Compound & Symmetry & Theory & Remark & Result & measured \\
\hline
Fr₂SiCl₆ & Fm3̄m & r2SCAN+rVV10 & - & density 4.21 g/cm3; energy relative to the most stable decomposition products -12 meV per atom & - \\
BaPd₂As₄ (barium palladium arsenide) & I4/mmm & linear response in PBEsol & - & λep 0.68 & - \\
ZnIr₂Se₄ (zinc iridium selenide) & Fd3̄m & r2SCAN+rVV10 & - & εs 14 & - \\
alpha-magnesium bismuthide & - & r2SCAN+rVV10 & - & magnetization M 0.0 μB/atom & - \\
PbDyBiS₄ (lead dysprosium bismuth sulfide) & Pnma & r²SCAN & 4f moments left out & magnetization M 0.0 μB/atom & - \\
SrZn₂Ge₂O₇ & Pmn2₁ & r²SCAN & - & E_f -2.0 eV per atom & - \\
KZn₄SnAs₂ (potassium zinc tin arsenide) & P6̄m2 & r²SCAN & - & density 5.18 g/cm3; atomization energy per atom 2.24 eV per atom; N(EF) 0.18 per eV per atom & - \\
strontium nitride chloride & R3̄m & r²SCAN & - & εs 14 & - \\
LaSn2 & Cmmm & r²SCAN & - & mean atomic volume 30 Å3/atom & - \\
Y₄AsSe₃ & I4/mmm & r²SCAN & - & ρ(300 K) 26 μΩ·cm & - \\
Li-Ca-Ag compound LiCa₂Ag₂ & Immm & GGA-PBEsol & - & magnetization M 0.0 μB/atom & - \\
Ruddlesden-Popper Sr₂MnO₄ & - & r2SCAN+U & - & mean atomic volume 13 Å3/atom & volume 12.80 Å³/atom (diffraction) \\